Calculated properties

When cobalt metagermanate (CoGeO3) (R32, #155) is calculated with AM05, the density of states within about 0.2 eV of the Fermi level is 0.703 states/eV per atom, the spin polarisation near the Fermi level is -99.87 % and the largest spin moment on one atom is 2.555 μB. Measurements on CoGeO3 (C2/c) find an ordered moment of 2.86 μB (single crystal, for Co, 3 K, single-crystal neutron diffraction).

We ran PBEsol+SOC on Ru2N (I41/amd) and found that its density of states within about 0.2 eV of the Fermi level is 1.209 states/eV per atom.

We ran SCAN on CrB3 (R-3m, #166) and found that its density of states within about 0.2 eV of the Fermi level is 0.168 states/eV per atom.

When ruthenium triiodide (RuI3) (P-31m, #162) is calculated with r2SCAN, the density of states within about 0.2 eV of the Fermi level is 0.796 states/eV per atom, the spin polarisation near the Fermi level is -73.91 % and the largest spin moment on one atom is 0.632 μB.